Experimentally, HgSe (F-43m) has a shear modulus of 14.8 GPa (isotropic average of measured elastic constants), a C11 of 61 GPa (cubic), a C12 of 44 GPa (cubic) and a C44 of 22 GPa (at 300 K, by pulse-echo sound-velocity measurements). Stillinger-Weber (force field) predicts that zinc blende mercuric selenide has a Hill-averaged shear modulus GH of 18.81 GPa, a VRH Young's modulus of 50.32 GPa, an elastic constant C11 of 70.47 GPa, an elastic constant C12 of 42.16 GPa and an elastic constant C44 of 22.76 GPa.

PET-MAD-S 1.6 (machine-learned potential) gives Nb₂CSi (R-3m, No. 166) a Hill-averaged shear modulus GH of 83.04 GPa, a VRH Young's modulus of 218.4 GPa, an elastic constant C11 of 287.0 GPa, an elastic constant C12 of 125.4 GPa, an elastic constant C13 of 163.3 GPa and an elastic constant C33 of 303.1 GPa.

PET-OMat-S (machine-learned potential) gives CrNbVN₃ (P-62c, No. 190) a Hill-averaged shear modulus GH of 127.2 GPa, a VRH Young's modulus of 331.7 GPa, a highest zone-center phonon frequency of the computed cell of 720.0 cm-1, an E − E(P-6 ordering) of 1.350 meV/atom, a Poisson's ratio from the Hill-averaged bulk and shear moduli of 0.304 and an aggregate compressional wave velocity VP of 8.342 km s⁻¹.

Stillinger-Weber (force field) predicts that CdHgZnTe₃ (Imm2, No. 44) has a Hill-averaged shear modulus GH of 17.78 GPa and a VRH Young's modulus of 47.23 GPa.

DFT (PBEsol) predicts that CuAu-ordered Ga2AsSb (P-4m2) (on the lattice of Al2AsSb) (remark: doubtful: the k-mesh, or the interpolation on it, may be too coarse) has a Hill-averaged shear modulus GH of 31.93 GPa, a VRH Young's modulus of 80.82 GPa, an elastic constant C11 of 100.7 GPa, an elastic constant C12 of 30.95 GPa, a Poisson's ratio from the Hill-averaged bulk and shear moduli of 0.266 and an aggregate compressional wave velocity VP of 4.308 km s⁻¹.

Experimentally, Au (Fm-3m) has a shear modulus of 27 GPa (fcc), a Young's modulus of 79 GPa, a C11 of 192.44 GPa (single crystal, 296.5 K), a C12 of 163.1 GPa (single crystal, 300 K, adiabatic) and a C44 of 42 GPa (fcc, 298 K). MACE-MPA-0 (machine-learned potential) gives gold (Au) (Fm-3m, No. 225) a Hill-averaged shear modulus GH of 19.48 GPa, a VRH Young's modulus of 55.76 GPa, an elastic constant C11 of 151.0 GPa, an elastic constant C12 of 127.3 GPa and an elastic constant C44 of 27.17 GPa.

DFT (PBEsol) gives CuCsClI (P4/mmm, No. 123) a Hill-averaged shear modulus GH of 5.77 GPa, a VRH Young's modulus of 15.35 GPa, an elastic constant C11 of 13.89 GPa, an elastic constant C12 of 12.20 GPa and an elastic constant C13 of 5.91 GPa.

PET-OMat-S (machine-learned potential) gives PdPtCo₂O₄ (C2/m, No. 12) a Hill-averaged shear modulus GH of 93.46 GPa and a VRH Young's modulus of 240.4 GPa.